DFT results

| crystal | space group | system | theory | remark | result | expt. |
|---|---|---|---|---|---|---|
| wz-GaN with a cation-site Sc concentration of 50% | - | zero external stress, random alloy modelled by one Ga₂₄Sc₂₄N₄₈ SQS | r2SCAN+rVV10 | - | lattice constant a 3.383 Å; lattice constant c 5.098 Å | - |
| rock-salt ZnO doped with 50 at.% Cd (cation basis) | - | zero external stress, random alloy modelled by one Zn₂₄Cd₂₄O₄₈ SQS | r2SCAN+rVV10 | not checked against measurements; an electronic state is unsure | lattice constant a 4.498 Å | - |
| rock salt Al0.67Sc0.33N with Zn on 12.5% of the cation sites and compensating vacancies on 4.17% of the N sites | - | stress-free, one quasi-random Al26Sc16Zn6N46 cell | r2SCAN+rVV10 | not checked against measurements | lattice constant a 4.252 Å | - |
| wurtzite AlN co-doped with Zn (8.33% of cation sites) and Hf (8.33% of cation sites) | - | (0001) layer biaxially strained by +3%, one Al₄₀Zn₄Hf₄N₄₈ quasirandom cell, no configurational averaging | r2SCAN+rVV10 | not checked against measurements | lattice constant a 3.256 Å; lattice constant c 4.888 Å | - |
| anatase TiO2 with 2 Dy for Ti and 1 O vacancy in 8 formula units | - | lowest arrangement found, stress-free, space group P1, the ideal anatase cell's axes a ≤ b | DFT-LDA | not checked against measurements; the anatase cell is probably only metastable; the anatase cell is partly reconstructed | lattice constant a 3.585 Å; lattice constant b 3.740 Å; lattice constant c 10.491 Å; volume per formula unit 35.01 Å³; largest deviation of a cell angle from 90° 4.6 degrees | - |
| rock salt GaN with Mg on 16.7% of the cation sites and Zr on 16.7% of the cation sites | - | stress-free, one quasi-random Ga32Mg8Zr8N48 cell | DFT-LDA | not checked against measurements | lattice constant a 4.280 Å | - |
| wurtzite AlN with Ca on 16.7% of the cation sites and Ta on 8.33% of the cation sites | - | stress-free, one quasi-random Al36Ca8Ta4N48 cell | r2SCAN+rVV10 | not checked against measurements | lattice constant a 3.244 Å; lattice constant c 5.114 Å | - |
| a (110) superlattice of rutile TiO2 and SiO2 | - | 2 and 1 cation planes in turn, stress-free, space group Cmmm, the ideal rutile cell's axes a ≤ b | DFT-LDA | not checked against measurements; functionals give different space groups | lattice constant a 4.449 Å; lattice constant b 4.449 Å; lattice constant c 2.833 Å; volume per formula unit 28.03 Å³; largest deviation of a cell angle from 90° 0.2 degrees | - |
| RbAu₄In₂ | I4/mcm, no. 140 | - | DFT (r2SCAN) | - | lattice constant a 8.949 Å; lattice constant c 8.309 Å | a = 8.835, c = 8.274 Å (293 K, diffraction) |
| YMgCu₄ | F4̄3m, no. 216 | - | DFT (r2SCAN) | - | lattice constant a 7.168 Å | - |
| rock-salt AlN doped with 45.8 at.% Sc (cation basis) | - | zero external stress, random alloy modelled by one Al₂₆Sc₂₂N₄₈ SQS | DFT-LDA | - | lattice constant a 4.231 Å | - |
| h-BN-like AlN with 33.3% Gd substitution on the cation sublattice, layers constrained to be planar | - | on a wurtzite-phase (0001) template at +1% epitaxial strain, single quasirandom Al₃₂Gd₁₆N₄₈ supercell | DFT (r2SCAN) | not checked against measurements | lattice constant a 3.389 Å; lattice constant c 5.029 Å | - |
| wurtzite AlN co-doped with Ca (16.7% of cation sites) and Hf (16.7% of cation sites) | - | (0001) layer biaxially strained by +1%, one Al₃₂Ca₈Hf₈N₄₈ quasirandom cell, no configurational averaging | r2SCAN+rVV10 | not checked against measurements | lattice constant a 3.331 Å; lattice constant c 5.086 Å | - |
| Ruddlesden-Popper Sr₃Ti₂O₇ with Sr-site Ba substitution (x = 4/2 per formula unit) | - | lowest arrangement found, stress-free, space group Fmm2, the ideal Ruddlesden-Popper cell's axes a ≤ b | r2SCAN+rVV10 | not checked against measurements | lattice constant a 3.959 Å; lattice constant b 3.959 Å; lattice constant c 21.071 Å; volume per formula unit 165.13 Å³; mean bond angle at the anions that join octahedra 176.1 degrees; largest deviation of a cell angle from 90° 0.1 degrees | - |
| anatase TiO₂ supercell of 8 formula units with 4 Ti replaced by Y and 2 O vacancies | - | lowest-energy arrangement identified, zero stress, space group C2/c, ideal anatase cell setting with a ≤ b | DFT (PBEsol) | not checked against measurements; the anatase cell is probably only metastable; the anatase cell is partly reconstructed | lattice constant a 3.676 Å; lattice constant b 3.992 Å; lattice constant c 10.869 Å; volume per formula unit 39.70 Å³; largest deviation of a cell angle from 90° 5.4 degrees | - |
| zincblende AlN with 4.17% Er cation substitution | - | zero external stress, random alloy modelled by one Al₄₆Er₂N₄₈ SQS | DFT (r2SCAN) | not checked against measurements | lattice constant a 4.405 Å | - |